| Formula | Symmetry | System | observed | Functional | Mean atomic volume [Å^3/atom] |
|---|---|---|---|---|---|
| RuIr₃ | Pm-3m, #221 | - | - | PET-OMAD-S (machine-learned potential) | 13.9 |
| 2H-ZnS | - | uniaxially strained by -1% along [0001] | unstrained ZnS (P63mc): volume 19.81 Å³/atom (diffraction) | PBEsol | 19.2 |
| Y₂AsPO₈ | I-4m2, #119 | - | - | PBE | 12.9 |
| NbZr₂TiN₄ | P4/mmm, #123 | - | - | r2SCAN | 11.2 |
| fluorite TiO2 | Fm-3m | - | TiO2 (P42/mnm): volume 10.39 Å³/atom (diffraction) | r2SCAN | 9.2 |
| MgCu2-type LaAl₂ | - | - | - | MACE-MPA-0 (machine-learned potential) | 22.4 |
| InB₃N₄ | P-43m, #215 | - | - | r2SCAN | 8.1 |
| cubic CdTe | - | pressure: 2 GPa | CdTe (F-43m) at ambient pressure: volume 34.01 Å³/atom (diffraction) | PET-MAD-S 1.6+D3(BJ) (machine-learned potential) | 33.0 |
| AuIn₂ | Fm-3m, #225 | - | volume 22.91 Å³/atom (diffraction) | r2SCAN | 23.7 |
| rock-salt ScS | Fm-3m, #225 | biaxially strained by +2% in the (111) plane | unstrained ScS (Fm-3m): volume 17.23 Å³/atom (diffraction) | RPBE | 18.7 |
| ordered BaTe₀.₇₅S₀.₂₅ | Pm-3m, #221 | - | - | PBEsol | 39.6 |
| BaAlGeH | P3m1 | +1% biaxial strain in the (0001) plane | unstrained BaAlGeH (P3m1): volume 21.32 Å³/atom (300 K, diffraction) | r2SCAN | 21.8 |
| CaMg2Sb2 | P-3m1 | - | volume 28.51 Å³/atom (diffraction) | PET-OMAD-S+D3(BJ) (machine-learned potential) | 26.3 |
| CdI2 | R-3m | - | CdI2 (P3m1): volume 35.47 Å³/atom (diffraction) | PBE+D3(BJ) | 35.6 |
| alpha-Ta | - | biaxially strained by +1% in the (001) plane | unstrained Ta (Im-3m): volume 18.06 Å³/atom (diffraction) | PET-MAD-S 1.6 (machine-learned potential) | 18.2 |
| LaCu₂ | P6/mmm, #191 | pressure: 10 GPa | LaCu2 (P6/mmm) at ambient pressure: volume 20.81 Å³/atom (diffraction) | r2SCAN | 18.4 |